We ran PBEsol on AlGaInAs3 (#156) and found that its B0 is 65 GPa. When ordered Ge0.25Si0.75O2 (#71) (-4.5% uniaxial strain parallel to [010]) is calculated with rigid-ion Morse (force field), the energy difference ΔE with respect to the unstrained lattice is 22.28 meV per atom and the uniaxial stress σ (positive in tension) is -19.31 GPa. We ran PBE+D3 on GeSiN2O (#4) ((010)-plane biaxial strain: -0.75%) and found that its calculated energy band gap is 3.96 eV. We ran optB88-vdW on PbSnGe3SiN8 (#6) and found that its electron effective mass m* is 0.22 m_0. We ran PBE on GaIn4CuS8 (#216) ((111)-plane biaxial strain: -2%) and found that its lattice parameter along the a axis is 10.61 Å, its mass per unit volume is 4.725 g/cc, its mean nearest-neighbor separation is 2.409 Å, its shortest Cu–X distance (X in the first shell) is 2.313 Å, its longest center-to-vertex distance in the Cu coordination polyhedron is 2.328 Å and its out-of-plane strain normal to (111) is 1.467 %. We ran GLLB-SC on K2AgBi (Cmcm) (+1.5% uniaxial strain along [100]) and found that its calculated lowest direct band-gap energy E_dir is 2.192 eV. We ran PBE on Nb2O5 (#55) and found that its calculated lowest direct band-gap energy E_dir is 2.586 eV. As measured, Nb2O5 (orthorhombic T-phase, Pbam) has a band gap of 3.42 eV (powder, UV-vis spectroscopy). We ran PBEsol on MnOTe (#44) ((001)-plane biaxial strain: -2%) and found that its lattice parameter along the a axis is 6.742 Å, its cell parameter along the b axis is 6.742 Å, its length of lattice vector c is 9.734 Å, its mass per unit volume is 5.960 g/cc, its mean nearest-neighbor separation is 2.154 Å and its shortest Te–X distance (X in the first shell) is 2.643 Å. Experimentally, unstrained MnOTe (phase not stated) has a density of 5.08 g/cm³ (powder). When HfSi (Cmmm) is calculated with revPBE, the calculated energy band gap is 0.00 eV. When ordered W0.5Mo0.5IrCo2 (#38) (+2.4% [001]/[100] shear strain) is calculated with PET-OMat-S (machine-learned potential), the energy difference ΔE with respect to the unstrained lattice is 2.825 meV per atom and the shear component of the stress tensor is 2.931 GPa. We ran PET-MAD-S 1.6+D3(BJ) (machine-learned potential) on HfTiS4 (P-3m1) and found that its min. optical phonon freq. at Γ (imag. as negative) is 32.29 1/cm. We ran LDA on a two-dimensional crystal of SnNbSe4 and found that its formation energy from the elements is -0.47 eV/atom.